Simulation summary

crystal & space group & case & experiment & functional & remark & theoretical band gap [eV] \\
\hline
MgBeZn$_2$Te$_4$ & No. 156 & - & - & MS1 & - & 2.00 \\
Mg$_4$Se$_3$O & No. 215 & - & - & DFT-LDA & - & 0.92 \\
stannite Cu$_2$CdSiTe$_4$ & - & +1.5% equibiaxial strain in (001) & - & GLLB-SC & - & 1.00 \\
SnZnSe$_2$ & No. 186 & - & - & HSE06 hybrid DFT & - & 0.73 \\
LiSeO$_3$F & No. 12 & - & - & HSE06+D3(BJ) & - & 6.11 \\
chalcopyrite CuGaSe$_2$ & - & uniaxially strained by +1.6% along [100] & unstrained CuGaSe2 (chalcopyrite, I-42d): band gap 1.7 eV (298 K) & DD-RSH-CAM & - & 1.75 \\
Ta$_3$Al$_5$ & No. 42 & - & - & HSE06 hybrid DFT & - & 0.00 \\
NbRuN$_2$ & No. 26 & - & - & AM05 & - & 0.00 \\
LiSn$_2$I$_5$ & No. 5 & - & - & HSE12s+SOC & - & 1.53 \\
AlB2P2As & I-4m2 & -1% biaxial strain in the (001) plane & - & HSE06 hybrid DFT & - & 1.19 \\
La$_2$O$_3$ & No. 148 & - & La2O3 (P-3m1): band gap 5.5 eV (optical edge) & r2SCAN meta-GGA & - & 4.04 \\
Sn$_2$Bi$_2$STe$_4$ & No. 160 & constrained to the Ge$_2$Bi$_2$STe$_4$ lattice & - & MN15 & - & 1.11 \\
PTaO$_4$ & No. 8 & - & - & vdW-DF-cx & - & 1.61 \\
ScRhCd$_4$ & No. 216 & - & - & HSE06 hybrid DFT & doubtful: the gap is so narrow that the bands may be crossed or inverted & 0.05 \\
Pb4CdSTe4 & R-3m & -1.6% biaxial strain in the (0001) plane & - & MS-PBEl & - & 0.33 \\
Li$_2$MgZnN$_2$ & No. 160 & - & - & rMS-RPBEl & - & 1.34 \\
pyrite-type SiO$_2$ & No. 205 & at p = 1.5 GPa & SiO2 (amorphous, fused silica) at ambient pressure: band gap 8.9 eV & WC & - & 4.56 \\
PbTiO$_3$ & No. 74 & - & - & DD-RSH-CAM & - & 3.40 \\
ordered MgS$_{0.5}$Se$_{0.5}$ & No. 166 & - & - & HSE06 hybrid DFT & - & 2.88 \\
rhombohedral Bi1 I6 In1 Rb2 & R3, #146 & P = 4 GPa & - & HSE06 hybrid DFT & - & 1.61 \\
CaF$_2$ & No. 62 & - & CaF2 (Fm-3m): band gap 12.0 eV & r2SCAN meta-GGA & - & 8.67 \\
BaS$_3$ & No. 41 & - & BaS3 (P-421m): band gap 2.51 eV (nanostructure, diffuse reflectance) & DSH+SOC & - & 2.93 \\
AcF2I & P-3m1 & -2.4% uniaxial strain along [1-100] & - & HSE06+D3(BJ) & - & 5.23 \\
Cs$_2$LiInCl$_6$ & No. 164 & - & - & HSE06 hybrid DFT & - & 5.08 \\